Crystal, Symmetry, System, Method, Remark, Result, experiment
Ca2OsH6, #225, +2% biaxial strain in the (110) plane, MACE-MPA-0 (machine-learned potential), -, mean atomic volume 10.9 Å³ per atom, -
MgCdS2, P3m1, -, HSE06@PBE, -, theoretical direct band gap 2.851 eV, -
Tl2CsScF6, #87, at 2 GPa, LAK, -, average electron effective mass 0.51 m_e, -
ordered Ba0.25Sr0.25Ca0.5TiO3, #139, "+3% biaxial strain in the (001) plane, other dimensions held", CHGNet 0.3.0 (machine-learned potential), -, energy difference ΔE with respect to the unstrained lattice 24.18 meV per atom; avg. in-plane stress (+ = tension) 9.680 GPa, -
Mn2PI, Cm, -3% uniaxial strain along [100], HSE06 hybrid DFT, -, net spin moment 0.00 μB/atom, -
CSi3, #156, +1% uniaxial strain along [0001], DFT (PBE), without LO-TO splitting, maximum zone-center phonon frequency (no LO-TO splitting) 684 1/cm, -
NiAl (nickel monoaluminide), #194, -, DFT-LDA, -, mean density of states in a window of roughly ±0.2 eV centred on E_F 0.312 states/eV per atom, -
Hf3Si3N8, #44, -, GLLB-SC, -, m_h* (harmonic average over directions) 2.063 m_e, -
Bi2FeAlO6, #146, -, MACE-MPA-0 (machine-learned potential), not the ground state, lowest optical phonon frequency at Γ (imaginary shown as negative) 77.12 1/cm, -
In2AlP3, #156, -, HSE06@PBE, -, theoretical energy gap 1.77 eV, -
PbSb2O6 (lead metaantimonate), #146, -, DFT (PBE), -, heat of formation -0.89 eV per atom, -
RuCu9Al2, #164, -, SevenNet-0 (machine-learned potential), -, mean atomic volume 12.5 Å³ per atom, -
kyanite (Al2SiO5), #2, -, HSE06+D4, -, theoretical direct band gap 7.715 eV, "band gap 9.4 eV (kyanite, 300 K, normal-incidence specular reflectance)"
ZrTaC2, #166, -, DFT (PBEsol), -, ρ_calc 10.47 g/cc; mean nearest-neighbor separation 2.253 Å; unit-cell edge length a 3.209 Å; unit cell dimension c 15.80 Å; average Zr-site bond length (6 nearest neighbors) 2.316 Å, -
HfMoN2, #187, -1% biaxial strain in the (0001) plane, DFT (PBEsol), -, mean density of states in a window of roughly ±0.2 eV centred on E_F 0.588 states/eV per atom; energy difference ΔE with respect to the unstrained lattice 3.572 meV per atom; avg. in-plane stress (+ = tension) -5.229 GPa, -
KFe2S6, #227, -, DFT (PBE), not the ground state, mean atomic volume 20.9 Å³ per atom, -
FeCoPtNi, #47, +0.8% biaxial strain in the (001) plane, SCAN, -, mean density of states in a window of roughly ±0.2 eV centred on E_F 0.446 states/eV per atom; average electron speed at the Fermi level 4.884 10⁵ m/s; degree of spin polarisation around E_F -31.02 %; highest spin moment of any atom 3.234 μ_B, -
MgMn6Ga6, P6/mmm, -, DFT (PBE), doubtful, net spin moment 0.57 μB/atom, -
YGaN2, P4/mmm, -, DFT (PBEsol), doubtful, mean density of states in a window of roughly ±0.2 eV centred on E_F 0.138 states/eV per atom, -
Bi2Te2S, #166, +3.6% biaxial strain in the (0001) plane, PBEsol+D3(BJ), -, mean atomic volume 30.3 Å³ per atom, unstrained Bi2Te2S (R-3m): volume 32.29 Å³/atom (diffraction)
Zr2V3Fe9P7, #174, -, DFT (PBE), -, highest spin moment of any atom 2.010 μ_B, -
LuScSi2O7, C2, -1.6% biaxial strain in the (010) plane, DFT (PBEsol), -, distance from silicon to the furthest atom in its first coordination sphere 1.640 Å; strain perpendicular to the (010) plane 1.797 %, -
ordered Sn0.5Ge0.5Se, #123, -, DFT-LDA, -, heat of formation -0.34 eV per atom, -
B2 AuZn, Pm-3m, -, DFT-LDA, doubtful, average electron speed at the Fermi level 14.84 10⁵ m/s, -
trigonal Te, P3121, -, revPBE, -, lowest optical phonon frequency at Γ (imaginary shown as negative) 79.56 1/cm, -
alpha-lanthanum metaborate, -, +2.4% biaxial strain in the (001) plane, PET-OMAD-S (machine-learned potential), -, energy difference ΔE with respect to the unstrained lattice 2.145 meV per atom; avg. in-plane stress (+ = tension) 0.734 GPa, -
CrN (chromium nitride), #187, -, DFT (PBEsol), -, heat of formation -0.73 eV per atom, CrN (Fm-3m): formation enthalpy -29.8 kcal/mol (298 K)
Li2HfMoO6, #5, -2.4% biaxial strain in the (010) plane, PET-OMAD-S (machine-learned potential), -, energy difference ΔE with respect to the unstrained lattice 5.676 meV per atom; avg. in-plane stress (+ = tension) -3.352 GPa, -
Si2CGe, #156, +1% biaxial strain in the (10-10) plane, DFT-LDA, -, mean atomic volume 14.8 Å³ per atom, -
Os6GeAs, #166, -, DFT (PBEsol), -, heat of formation 0.61 eV per atom, -
21R-silicon carbide, #160, -, GFN1-xTB (tight binding), -, theoretical direct band gap 2.967 eV, "SiC (cubic, F-43m): smallest direct gap 6.0 eV (300 K)"
WMo3Te8, Pm, +1.5% biaxial strain in the (001) plane, rev-vdW-DF2, -, theoretical energy gap 0.00 eV, -